Computed values

| Compound | Symmetry | System | Functional | Remark | Result | experimental value |
|---|---|---|---|---|---|---|
| AlN | #216 | Zn on the Al site (ZnAl), dopant: Zn, 12.5% | GGA-PBEsol | doubtful: the moment doesn't fit the electron count, so bands are partly filled on this k-mesh | total spin magnetic moment of the cell 0.528 μ_B; maximum local spin moment 0.060 μ_B | - |
| InAlN₂ | #33 | - | HSE06@PBE | - | theoretical lowest direct bandgap 2.743 eV | Al0.5In0.5N (alloy, wurtzite, P63mc): optical gap = 2.56 eV (film, sputtered on sapphire, degenerate n-type 10^20-10^21 cm-3, Burstein-Moss shifted) |
| Sc3AlN4 | C2/m | - | r²SCAN+D3(BJ) | doubtful: it includes the strain energy of another functional's geometry | heat of formation -2.00 eV/atom | - |
| YB₂ | - | thin film exposing the (112̄0) face, thickness of about 12 Å, with substitution of the outermost Y by Hf | r²SCAN | - | work function φ 4.13 eV | - |
| NaCl-type SrS | - | neutral Li in an interstitial position (Liᵢ), calculated in a cell of 32 atoms | GGA-PBE | - | maximum atomic displacement in the host lattice 0.256 Å | - |
| Ge3Si3SeN7 | P1 | middle pair | HSE | - | theoretical widest DOS gap near the Fermi level E_F 1.057 eV; theoretical HOMO-LUMO energy gap ΔE_HL 0.675 eV | - |
| Ag₂Cd | #71 | - | GGA-PBE | - | atomic volume 18.9 Å³/atom | - |
| TiCo₂NiSi₂ | #26 | Al on the Si site (AlSi) (next to 5 Co, 3 Ni, 2 Si and 2 Ti), dopant: Al, 25% | WC | - | average DOS within approximately ±0.4 eV of the Fermi level 0.667 states/eV per atom | - |
| Na₃OBr | #221 | - | PBE0 | - | theoretical widest DOS gap near the Fermi level E_F 3.935 eV; theoretical HOMO-LUMO energy gap ΔE_HL 3.935 eV | - |
| (112̄0) wurtzite CdS surface | - | slab thickness = 4.2 Å | GGA-PBE | - | surface energy σ 0.27 J/m^2 | - |
| WO₂F₂ | #63 | 2D sheet, 3-layer stack | rev-vdW-DF2 | - | cleaving energy 0.28 J/m^2 | - |
| AgAlTe2 | I-42d | (110) surface, 11.0 Å film | PET-MAD-S 1.6+D3(BJ) (machine-learned potential) | - | surface energy σ 0.46 J/m^2 | - |
| (001) monoclinic ZnWO₄ surface | - | slab thickness = 4.9 Å | GGA-PBEsol | - | conduction band minimum below the vacuum level 3.99 eV | - |
| BaAuInAs₂ | #156 | neutral Au on the As site (AuAs) (3-fold site), 30-atom supercell, elemental reference states | PBE+D3(BJ) | doubtful: it includes the strain energy of another functional's geometry | ΔE_f 1.06 eV | - |
| (112̄0) SnGeSi₄ surface | #156 | hydrogen-terminated film, 4.0 Å thick | r²SCAN | - | theoretical energy band gap 2.27 eV | - |
| (112̄0) InGaAsSb surface | #156 | slab thickness = 6.6 Å | PBE+D4 | - | ionisation energy 5.02 eV | - |
| GaBPAs | #160 | neutral P self-interstitial (Pᵢ), calculated in a cell of 28 atoms | GGA-PBEsol | - | average DOS within approximately ±0.4 eV of the Fermi level 0.148 states/eV per atom | - |
| InTaO₄ | - | thin film exposing the (001) face, thickness of about 8 Å, with substitution of the outermost O by Se | HSE06@PBE | - | theoretical lowest direct bandgap 1.715 eV | - |
| (110) rock-salt SrO surface | #225 | slab thickness = 7.2 Å | PET-MAD-S 1.6+D3(BJ) (machine-learned potential) | - | surface energy σ 1.44 J/m^2 | - |
| (100) In₂GaAs₃ surface | #119 | slab thickness = 6.3 Å | GGA-PBE | - | ionisation energy 4.83 eV | - |
| KSb | #14 | - | PET-OMat-S (machine-learned potential) | - | atomic volume 40.0 Å³/atom | volume = 37.95 Å³/atom (diffraction) |
| (001) RuCoGeSi surface | #4 | slab thickness = 14.1 Å | GGA-PBEsol | - | theoretical energy band gap 0.00 eV | - |
| W₃SeS₅ | - | 2D sheet | GGA-PBEsol | doubtful | conduction band minimum below the vacuum level 3.59 eV | - |
| InGaO₃ | #8 | - | GGA-PBEsol | - | heat of formation -1.72 eV/atom | - |